Computed values

| crystal | space group | system | observed | method | remark | result |
|---|---|---|---|---|---|---|
| (010) Bi$_{2}$S$_{2}$Se surface | No. 71 | thickness t = 8.3 Å | - | HSE06 hybrid DFT | - | calculated minimum direct band gap 1.364 eV |
| Ba$_{3}$Mg$_{4}$Zn$_{4}$ | No. 121 | neutral magnesium-on-zinc antisite defect ($\mathrm{Mg_{Zn}}$), periodic cell with 33 atoms | - | rev-vdW-DF2 | - | electronic density of states near the Fermi level (within about 0.4 eV) 0.774 states/eV per atom |
| CrSeI | No. 59 | 2D slab, 1L | - | r2SCAN meta-GGA | - | ionization energy 5.9 eV |
| Ta$_{2}$Mo$_{2}$S$_{3}$Se$_{5}$ | No. 156 | neutral sulfur-on-selenium antisite defect ($\mathrm{S_{Se}}$) (site 1 of 5), relative to the pure elements, supercell of 48 atoms | - | TM | doubtful: it includes the strain energy of another functional's geometry | E$_{form}$ -0.3 eV |
| Ti2WCu | P4/mmm | neutral Ti-on-Cu antisite, 32-atom cell, from the pure elements | - | r2SCAN meta-GGA | - | E$_{form}$ 0.6 eV |
| IrZnIn$_{2}$ | No. 194 | neutral neon interstitial ($\mathrm{Ne_{i}}$), periodic cell with 32 atoms | - | r²SCAN+SOC | - | electronic density of states near the Fermi level (within about 0.4 eV) 0.218 states/eV per atom |
| FeCo2B | - | (010) film, about 10 Å thick, with Mn for the outermost Co | - | HSEsol | - | net magnetic moment μ 2.0 μB/atom |
| CsRb$_{3}$Br$_{4}$F$_{4}$ | No. 38 | - | - | mBEEF | - | hole effective mass (harmonic mean over directions) 2.812 m0 |
| NiAuSn4 | P4/mmm | neutral C interstitial, 24-atom cell | - | BEEF-vdW | - | electronic density of states near the Fermi level (within about 0.4 eV) 0.447 states/eV per atom |
| Y2Pd2Ga3 | C2/m | neutral Pd vacancy, 28-atom cell | - | rSCAN | - | electronic density of states near the Fermi level (within about 0.4 eV) 0.559 states/eV per atom |
| Fe$_{13}$Ge$_{3}$ | No. 221 | iron-site tungsten ($\mathrm{W_{Fe}}$) (site 2 of 4), site fraction 1/26 | - | r2SCAN meta-GGA | - | electronic density of states near the Fermi level (within about 0.4 eV) 0.663 states/eV per atom; electron spin polarization in an energy window around E$_{F}$ -45.41 %; net μ$_{spin}$ per cell 60.6 μ_B; largest local spin magnetic moment μ$_{spin}$ 2.869 μ_B |
| La$_{2}$CoAlO$_{6}$ | No. 148 | - | - | GGA-PBEsol | - | average volume per atom 11 Å³ per atom |
| (110) V$_{2}$Ru$_{2}$Ga surface | No. 63 | thickness t = 8.9 Å | - | HSE06 hybrid DFT | doubtful: it includes the strain energy of another functional's geometry | surface energy γ 3.0 J m-2 |
| Sn$_{3}$SiGe$_{4}$ | No. 8 | neutral vacancy on the germanium sublattice ($\mathrm{V_{Ge}}$) (site 1 of 8), periodic cell with 48 atoms | - | r2SCAN meta-GGA | doubtful: a label or description may not fit the structure that was computed | average outward breathing displacement of the defect's nearest neighbours -0.605 Å |
| beta-arsenic telluride | - | arsenic-site sulfur ($\mathrm{S_{As}}$), site fraction 1/14 | - | r²SCAN+D3(BJ) | - | substitution energy 0.7 eV |
| CsVI$_{3}$ | No. 194 | - | volume = 38.72 Å³/atom (diffraction) | r2SCAN meta-GGA | not the ground state | average volume per atom 41 Å³ per atom |